Simulation summary

At the RS-DDH level, MgZn2O3 [I-4m2] (+2% biaxial strain in the (001) plane) shows a theoretical smallest direct gap of 3.700 eV. In the lab, MgZn2O3 (alloy, P63mc) shows a band gap of 3.99 eV (film, optical transmission).
At the r2SCANh level, Mg<sub>2</sub>Si [Fm-3m] (-3.6% uniaxial deformation along [001], cell otherwise fixed) shows a theoretical smallest direct gap of 2.887 eV. As measured, unstrained Mg2Si (Fm-3m) has a smallest direct gap of 2.17 eV.